DFT results

We ran Boltzmann equation in PET-MAD (on a structure that the potential relaxed and DFT didn't) on F6 Sr1 Zn2 [P-31m] (temperature: 300) and found that its mean lattice thermal conductivity at 300 K by the Boltzmann equation in a learned potential is 3.00 W/(m K), its lattice thermal conductivity in its best direction at 300 K by the Boltzmann equation in a learned potential is 3.30 W/(m K), its lattice thermal conductivity in its worst direction at 300 K by the Boltzmann equation in a learned potential is 2.60 W/(m K), its ratio of the best direction's lattice thermal conductivity to the worst's at 300 K by the Boltzmann equation in a learned potential is 1.26, its mean lattice thermal conductivity with one isotope of each element at 300 K by the Boltzmann equation in a learned potential is 3.10 W/(m K) and its mean width of the phonons, as a share of their frequency, at 300 K by the Boltzmann equation in a learned potential is 4.3 %.
When Cu1 K2 Nb1 S4 [Fddd] is calculated with HSE06, the calculated band gap is 3.0 eV.
We ran r2SCAN+rVV10 on kieserite (MgSO4·H2O) and found that its volume is 10 Å³/atom. In experiments on MgSO4·H2O (C2/c), the volume is 9.84 Å³/atom (113 K, diffraction).
We ran rev-vdW-DF2 on Sb2 Se2 Te1 [R3m] and found that its formation energy is -0.2 eV/atom.
We ran r2SCAN on Ac2 Ni1 Pd1 [Pmma] and found that its density is 9.56 g/cm³, its cohesive energy is 4.45 eV/atom and its states at Fermi level is 0.685 per eV per atom.
We ran r2SCAN on B1 Ca1 Ir1 [P-6m2] and found that its ratio of the second-greatest to the greatest of the three principal plasma energies is 1 and its redness a* less yellowness b* is 10.
When YPd2Bi [Fm-3m] is calculated with r2SCAN+rVV10, the net magnetic moment is 0.0 μB/atom.
We ran r2SCAN on AuGa9 [R32] and found that its share of sunlight that a flat surface absorbs is 18 %, its plasmonic quality −ε1/ε2 at 633 nm is 1.17, its reflectance at 633 nm is 82 %, its transmittance of daylight through a film 10 nm thick is 12 %, its contrast of the reflectance between polarisations at 633 nm is 10 points and its mean ε2 of the transitions between bands from 800 to 2500 nm is 93.8.